First-principles data

| compound | space group | system | functional | remark | highest zone-center phonon frequency [cm-1] | expt. |
|---|---|---|---|---|---|---|
| Na₂PtP₂ | Cmcm | - | LDA | without LO-TO splitting | 470 | - |
| spinel magnesium orthogermanate | - | under 9 GPa pressure | PET-OMat-S (machine-learned potential) | without LO-TO splitting | 761 | Mg2GeO4 (Fd-3m) at ambient pressure: highest zone-centre phonon = 777 cm⁻¹ (powder, Raman) |
| Mg₂LaCdP₃ | P6₃/mmc | - | PBEsol | without LO-TO splitting | 403 | - |
| wurtzite BeO | P63mc | +2% biaxial strain in the (10-10) plane | r2SCAN | without LO-TO splitting | 877 | unstrained BeO (bromellite, P63mc): highest zone-centre phonon = 1097 cm⁻¹ (Raman) |
| Ca2SbBr | R-3m | - | r2SCAN | without LO-TO splitting | 210 | - |
| Na₂SrSnTe₄ | I4̄2m | - | PET-MAD-S 1.6 (machine-learned potential) | without LO-TO splitting | 183 | - |
| NiNb | P2₁/m | in the unit cell of NiHf | SevenNet-l3i5 (machine-learned potential) | doubtful; without LO-TO splitting | 204 | - |
| Ga₄N₂AsSb | Pmm2 | - | PET-OMAD-S (machine-learned potential) | without LO-TO splitting | 599 | - |
| FrCsAgGaCl₆ | F4̄3m | - | PBEsol | without LO-TO splitting | 271 | - |
| SrPtPdGa2 | I-4m2 | - | PET-OMAD-S (machine-learned potential) | doubtful: it relaxed to a cell whose proportions differ from the given one's by over 8%; without LO-TO splitting | 209 | - |
| TiVCo₂Sb₂ | P4̄m2 | - | PBEsol | without LO-TO splitting | 272 | - |
| Na₂ScCl₅ | P4/mmm | - | PET-OMat-S (machine-learned potential) | without LO-TO splitting | 360 | - |
| Mg₂HgZn₂Se₅ | R3m | +2% uniaxial deformation along [112̄0] | HSE06 | without LO-TO splitting | 319 | - |
| K₂PdO₂ | Cmc2₁ | - | SevenNet-0 (machine-learned potential) | without LO-TO splitting | 447 | - |
| ZrO2 | Pnma | - | PBEsol | without LO-TO splitting | 682 | ZrO2 (monoclinic, P21/c): highest zone-centre phonon = 753 cm⁻¹ (powder, Raman spectroscopy) |
| HfSnTe₄ | C2/m | - | HSE06+D3(BJ) | without LO-TO splitting | 187 | - |
| Li₂Al₂Se₃Te | C2 | - | PBEsol | without LO-TO splitting | 371 | - |
| BeZn4SeTe4 | Imm2 | - | PBEsol | without LO-TO splitting | 467 | - |
| ZrS2 | R-3m | - | vdW-DF | without LO-TO splitting | 309 | ZrS2 (1T trigonal, P-3m1): highest zone-centre phonon = 334 cm⁻¹ (300 K, micro-Raman spectroscopy) |
| Mg₂Zn₂STe₃ | Pm | - | PBEsol | without LO-TO splitting | 314 | - |
| BaAuAgSnGe | C2 | - | PET-OMAD-S (machine-learned potential) | without LO-TO splitting | 170 | - |
| Cs₂SrGe₂Se₂S₂ | C2/m | in the unit cell of Cs₂SrSn₂Se₂S₂ | PBEsol | without LO-TO splitting | 313 | - |
| NiCo₃ | Pm3̄m | - | r2SCAN | without LO-TO splitting | 262 | - |
| Ag₂AlAsS₄ | P1 | - | HISS | doubtful: this method may have relaxed the cell to another structure than the given one; without LO-TO splitting | 525 | - |